First-principles data

formula	space group	case	method	remark	result	measured
AuCuO	Cmme	-	revPBE	-	theoretical bandgap energy 0.19 eV	-
CoNi	P4/mmm	-0.75% biaxial strain in the (001) plane	DFT-LDA	-	magnetic moment per atom 1.09 Bohr magnetons per atom	unstrained Co0.5Ni0.5 (alloy, Fm-3m): saturation moment per atom 1.14 μB
Cu2F3	R-3c	on the lattice of Ag2F3	GGA-PBEsol	-	mean nearest-neighbour (NN) spacing 2.191 Å; avg. NN distance at the Cu site (6 neighbors) 2.287 Å	-
HfMgN2	I-42d, tetragonal	-	GGA-PBE	-	theoretical minimum direct energy gap 2.603 eV	-
Ta2LiKO6	R3, rhombohedral	1.5 GPa	HSE06@PBE	-	theoretical minimum direct energy gap 4.507 eV	-
cubic double perovskite MoZnSr2O6	-	2 GPa	GGA-PBEsol	doubtful	average volume per atom 12.2 Å³/atom	MoZnSr2O6 (I4/m) at ambient pressure: volume 12.46 Å³/atom (diffraction)
Sc2AlN3	C2/c	+1% biaxial strain in the (100) plane	GGA-PBEsol	-	d_max from Al to its first coordination shell 2.227 Å; out-of-plane strain normal to (100) -0.439 %	-
PtNi	P-3m1, trigonal	-	GGA-PBE	-	DOS near EF (about ±0.2 eV) 1.858 states/eV per atom; avg. Fermi velocity vF 2.379 10⁵ m/s; spin polarisation in the vicinity of the Fermi level -72.47 %; largest atomic spin magnetic moment 0.837 Bohr magnetons	Ni0.5Pt0.5 (alloy, Fm-3m): ordered moment 0.28 μB (for Ni, magnetic diffuse neutron scattering)
BiSbSeTe2	-	ultrathin sheet	GGA-PBEsol	-	theoretical minimum direct energy gap 1.006 eV	-
V2CaBaO6	P-6m2, hexagonal	-	GGA-PBE	doubtful	DOS near EF (about ±0.2 eV) 0.470 states/eV per atom; spin polarisation in the vicinity of the Fermi level 78.05 %	-
Al3B5N8	Imm2, orthorhombic	1.5 GPa	rev-vdW-DF2	-	average volume per atom 9.8 Å³/atom	-
Nb4TaP5	P-6m2, hexagonal	-	PET-OMat-S (machine-learned potential)	-	average volume per atom 16.2 Å³/atom	-